At the GGA-PBEsol level, Bi3NbO7 [C2221] shows a m_e* of 0.60 m0.
At the HSE06 hybrid DFT level, orthorhombic Ga5AlCu2La2 [Amm2] (+2.4% strain along the [001] axis, no transverse cell relaxation) shows a density of electronic states g(E) within roughly 0.2 eV on either side of the Fermi level of 0.276 states/eV per atom, a strain energy of 4.000 meV per atom and a σ (uniaxial, tension positive) of 2.616 GPa.
In experiments on TaLi3O4 (C2/c), the smallest direct gap is 4.85 eV (diffuse reflectance). According to DD-RSH-CAM, β-TaLi3O4 has a calculated direct band gap of 7.846 eV.
At the GGA-PBEsol level, rhombohedral Zn6CdSe7 [R3m] shows a compression modulus of 62 GPa.
At the r2SCAN meta-GGA level, tetragonal OsV5Si2 [P-4m2] shows an E_form of -0.6 eV/atom.
At the GGA-PBEsol level, Sr2AsBr [R-3m] (on the lattice of Sr2AsCl) shows a hole conductivity effective mass (directional harmonic mean) of 0.521 m0, a Hill shear modulus of 22.47 GPa, a VRH Young's modulus of 56.58 GPa, an elastic constant C11 of 75.33 GPa and an elastic constant C12 of 23.55 GPa.
At the r2SCAN meta-GGA level, trigonal Ni2CoTi3Si3 [P3m1] shows a density of electronic states g(E) within roughly 0.2 eV on either side of the Fermi level of 0.497 states/eV per atom.
According to r²SCAN+rVV10, orthorhombic WNb2TaS8 [Imm2] (at the lattice parameters of TaNb2WSe8) has a calculated electronic band gap of 0.0 eV.
According to HSE06+D3(BJ), triclinic C8H5ClN4 [P-1] (+0.5% (001) biaxial strain) has a calculated electronic band gap of 4.0 eV.
According to TPSS, monoclinic Mo4Te7Se [Cm] (remark: doubtful: it includes the strain energy of another functional's geometry) has an E_form of -0.3 eV/atom.
At the GGA-PBEsol level, monoclinic In2Sn2Ag3Cu3 [Pm] shows an E_form of 0.0 eV/atom.
At the PET-OMat-S (machine-learned potential) level, tetragonal SnBa [P4/mmm] shows an E_form of -0.6 eV/atom.
At the AM05 level, rhombohedral Sn3TiS6Se2 [R-3m] shows a photon energy at which the absorption coefficient reaches 10 μm⁻¹ of 1.048 eV, a reflectance at 589 nm of 32.87 %, a 589 nm refractive index of 3.197, an extinction coefficient k at 589 nm of 1.197, a 193 nm refractive index of 1.772 and an extinction coefficient k at 193 nm of 2.220.
At the HSE06 hybrid DFT level, SrAg2SnS3Se [P1] (-0.75% uniaxial strain along [010]) shows a calculated electronic band gap of 1.1 eV.
According to r2SCAN meta-GGA, monoclinic Sn6Ru5Fe [C2/m] has a longitudinal wave velocity of the polycrystalline aggregate of 5.029 km s⁻¹, a transverse elastic wave velocity in the polycrystal of 2.636 km s⁻¹ and a Debye characteristic temperature from elastic data of 326.2 K.
As measured, C24H10F24N10Rh2 (P-1) at ambient pressure has a volume of 12.58 Å³/atom (100 K, diffraction). At the HSE06+D3(BJ) level, C24H10F24N10Rh2 [P-1] (at 0.5 GPa) (remark: doubtful: the cell isn't fully relaxed) shows a mean atomic volume of 12 Å3/atom.
At the GGA-PBEsol level, Ca6Cd2N [Fm-3m] (-0.5% biaxial strain in the (111) plane) shows a mean atomic volume of 27 Å3/atom.
At the LAK level, cubic Li3AsO4 [P-43n] (-1.5% (001) biaxial strain) shows a photon energy at which the absorption coefficient reaches 10 μm⁻¹ of 6.072 eV, a reflectance at 589 nm of 6.768 %, a 589 nm refractive index of 1.703, an extinction coefficient k at 589 nm of 0.000, a 193 nm refractive index of 2.077 and an extinction coefficient k at 193 nm of 0.256.
According to MACE-MPA-0 (machine-learned potential), monoclinic RuBaO3 [P21/m] has a Hill shear modulus of 43.07 GPa, a VRH Young's modulus of 113.9 GPa, a Poisson's ratio ν_H in the Hill approximation of 0.322, a longitudinal wave velocity of the polycrystalline aggregate of 5.079 km s⁻¹, a transverse elastic wave velocity in the polycrystal of 2.603 km s⁻¹ and a Debye characteristic temperature from elastic data of 352.3 K.
According to r2SCAN meta-GGA, orthorhombic Au5Mn [Pmmn] (+1.2% (100) biaxial strain) has a net magnetic moment μ of 0.7 μB per atom.
According to HSE06 hybrid DFT, SrCoCuZn [R3m] (on the lattice of SrPdCuZn) has a calculated electronic band gap of 0.0 eV.
At the GAM level, hexagonal Cu2Mo5Ru [P-6m2] shows a density of electronic states g(E) within roughly 0.2 eV on either side of the Fermi level of 1.102 states/eV per atom.
Experiment gives Pd3LuB (Pm-3m) a = 4.09 Å (diffraction). According to GGA-PBEsol, cubic Pd3LuB [Pm-3m] (remark: doubtful) has a mass density of 11.09 g cm⁻³, a mean nearest-neighbour distance of 2.289 Å, a lattice constant a of 4.229 Å and an average Lu-site bond length (12 nearest neighbors) of 2.990 Å.
According to SCAN, orthorhombic Pb3SiSe [Imma] has a density of electronic states g(E) within roughly 0.2 eV on either side of the Fermi level of 0.340 states/eV per atom.